{"formula": "aluminium orthophosphate-34", "xc": "r2SCAN", "volume [Å³ per atom]": 22.9, "experiment": "AlPO4 (P3221): volume = 12.88 Å³/atom (298 K, diffraction)"}
{"formula": "Ge2SiP4", "sg": "Pnma", "xc": "r2SCAN+rVV10", "volume [Å³ per atom]": 21.2}
{"formula": "Sr2YAlO5", "sg": "P2_1/m", "xc": "r2SCAN", "volume [Å³ per atom]": 14.7}
{"formula": "CaNiAu5As3", "sg": "Pm", "xc": "r2SCAN", "volume [Å³ per atom]": 18.9}